First-principles data

Calculations on WTiO$_{4}$ (space group Cmmm, No. 65) (ε$_{biax}$ = -1.5% in the (001) plane) with GGA-PBE yield a density of states within about 0.2 eV of the Fermi level of 0.645 states/eV per atom, an energy relative to the unstrained cell of 6.479 meV/atom and a mean in-plane stress, positive in tension of -6.051 GPa.
With GGA-PBEsol, we obtain for PbSrRu$_{2}$O$_{6}$ (space group Fm$\bar{3}$m, No. 225) (remark: doubtful: the k-mesh, or the interpolation on it, may be too coarse) a density of states within about 0.2 eV of the Fermi level of 0.509 states/eV per atom and a largest spin moment on one atom of 1.131 μB.
With revPBE, we obtain for Pb$_{2}$GeSn (space group Pmm2, No. 25) a density of states within about 0.2 eV of the Fermi level of 0.237 states/eV per atom.
With LAK, we obtain for AgAuSn$_{8}$ (space group C222, No. 21) (in the NiAuSn$_{8}$ lattice) a density of states within about 0.2 eV of the Fermi level of 0.383 states/eV per atom.
Calculations on tetrataenite (NiFe) (ε$_{biax}$ = +1.5% in the (100) plane) with r²SCAN yield a density of states within about 0.2 eV of the Fermi level of 0.567 states/eV per atom, a mean Fermi velocity of 5.445 10⁵ m/s, a spin polarisation near the Fermi level of -55.66 % and a largest spin moment on one atom of 2.888 μB. Experiment gives unstrained NiFe (alloy, Fm-3m) an ordered moment of 2.6 μB (for Fe, neutron diffuse scattering).
Calculations on InVSe$_{4}$ (space group Cmmm, No. 65) (pressurized to 5 GPa) with r²SCAN yield a density of states within about 0.2 eV of the Fermi level of 0.504 states/eV per atom, a spin polarisation near the Fermi level of 28.25 % and a largest spin moment on one atom of 1.207 μB.
Calculations on Ni$_{4}$GeSi$_{3}$ (space group Amm2, No. 38) with WC yield a density of states within about 0.2 eV of the Fermi level of 0.298 states/eV per atom.
With LDA, we obtain for Ni$_{3}$Sn$_{2}$Bi$_{2}$ (space group Cm, No. 8) (ε$_{biax}$ = -1% in the (010) plane) (remark: doubtful: the k-mesh, or the interpolation on it, may be too coarse) a density of states within about 0.2 eV of the Fermi level of 0.423 states/eV per atom.
Calculations on TiWN$_{2}$ (space group P$\bar{6}$m2, No. 187) (ε$_{biax}$ = -1% in the (0001) plane) with r²SCAN (remark: doubtful: the average over energy may be far from the value at the Fermi level itself, and can even change the other way) yield a density of states within about 0.2 eV of the Fermi level of 0.391 states/eV per atom.
With LDA, we obtain for a 2D form of PbHfNP (biaxial strain ε$_{∥}$ = -3%) a density of states within about 0.2 eV of the Fermi level of 0.497 states/eV per atom.
With RPBE, we obtain for HfZr2Ti2N5 (space group R-3m) (-2% uniaxial strain along [0001]) a density of states within about 0.2 eV of the Fermi level of 0.348 states/eV per atom.
Calculations on Pt$_{2}$IrNiSi$_{4}$ (space group Pm, No. 6) (under uniaxial strain of +1.5% in the [001] direction) with GGA-PBE yield a density of states within about 0.2 eV of the Fermi level of 0.258 states/eV per atom, an energy relative to the unstrained cell of 2.021 meV/atom and a uniaxial stress, positive in tension of 3.014 GPa.